Task: estimate the hybrid DFT (HSE06) result for Sn₃Ge₅ (space group R3m) (remark: doubtful: it includes the strain energy of another functional's geometry).
Answer: ΔE_f 0.09 eV per atom

Q: What does hybrid DFT (HSE06) give for InAl3P3As (space group Pmm2)?
A: The theoretical direct gap E_g,dir is 2.285 eV.

Q: What does Stillinger-Weber (force field) give for coloradoite (HgTe) (-2.4% isotropic strain within the (001) plane)?
A: The lowest zone-center optical phonon frequency (negative if imaginary) is 172.0 cm-1.

Task: estimate the PBEsol+DMFT result for ScPdAs (space group F4̄3m).
Answer: largest paramagnetic-state d-shell local moment at long times 0.000 μ_B and maximum short-time (τ = 0) d-shell moment 0.777 μ_B

Task: estimate the DFT (r2SCAN) result for ZrRhSb (space group F4̄3m).
Answer: V/N 20.8 Å3/atom

Q: What does optB88-vdW give for 2H-VSe₂?
A: The ΔE_f is -0.72 eV per atom.

Task: estimate the hybrid DFT (HSE06) result for ZnAg₃ (space group Pm3̄m) (remark: without LO-TO splitting).
Answer: highest-frequency Γ mode without LO–TO splitting 161 cm-1

Q: What does LDA+U give for AcCuOTe (space group P4/nmm)?
A: The theoretical direct gap E_g,dir is 1.276 eV.

Task: estimate the PET-MAD-S 1.6 (machine-learned potential) result for YAgSSe (space group Cmm2).
Answer: lowest zone-center optical phonon frequency (negative if imaginary) 24.20 cm-1

Q: What does DFT (r2SCAN) give for CaZn₇S₅Se₃ (space group P3m1)?
A: The V/N is 21.9 Å3/atom.

Q: What does DFT (PBEsol) give for Pt2MgGa (space group P4/mmm) (on the lattice of Pt2AgGa) (remark: doubtful)?
A: The average v_F is 8.788 10⁵ m/s.

Task: estimate the rVV10 result for CuC₂NH₂Br (space group P1̄) (+2.4% isotropic strain within the (010) plane).
Answer: V/N 13.8 Å3/atom
Experiment gives unstrained CuC2NH2Br (P-1) a volume of 13.89 Å³/atom (120 K, diffraction).

Task: estimate the hybrid DFT (HSE06) result for VSi (space group P2₁3).
Answer: lowest zone-center optical phonon frequency (negative if imaginary) 166.5 cm-1

Task: estimate the MS0 result for In₇P₃AsSb₃ (space group R3m) (remark: doubtful: it includes the strain energy of another functional's geometry).
Answer: ΔE_f -0.15 eV per atom

Task: estimate the DSH result for CaSnP₂ (space group I4̄2d).
Answer: theoretical direct gap E_g,dir 2.215 eV

Task: estimate the RS-DDH result for AlGaSb₂O₈ (space group P2).
Answer: theoretical energy band gap 4.46 eV

Task: estimate the DFT (r2SCAN) result for Ta₈Cd (space group I4/mmm).
Answer: lowest zone-center optical phonon frequency (negative if imaginary) 75.58 cm-1

Q: What does DFT (r2SCAN) give for NiAs-type IrSn (at 6 GPa) (remark: without LO-TO splitting)?
A: The highest-frequency Γ mode without LO–TO splitting is 187 cm-1.

Task: estimate the vdW-DF3-opt1 result for RhGeO₄ (space group Cmmm) (+2% uniaxial strain parallel to [010]).
Answer: V/N 10.1 Å3/atom

Task: estimate the DFT (LDA) result for GaAl₂As₂Sb (space group Imm2) (+1.2% isotropic strain within the (010) plane).
Answer: V/N 24.5 Å3/atom

Q: What does hybrid DFT (HSE06) give for B₅Al₂P₄As₃ (space group R3m)?
A: The theoretical energy band gap is 0.00 eV.

Q: What does WC give for WSi₂ (space group P6₄22) (cell parameters taken from MnSi₂)?
A: The theoretical energy band gap is 0.00 eV.
Measurements on WSi2 (hexagonal, P6222) find a band gap of 0.4 eV (film, resistivity vs temperature).

Task: estimate the hybrid DFT (HSE06) result for Cd₃HgS₃Te (space group Pmm2).
Answer: theoretical energy band gap 0.93 eV

Q: What does PBEsol+DMFT give for LaAgNiZn (space group R3m)?
A: The largest paramagnetic-state d-shell local moment at long times is 0.069 μ_B, the maximum short-time (τ = 0) d-shell moment is 0.956 μ_B and the quasiparticle mass renormalization is 1.133.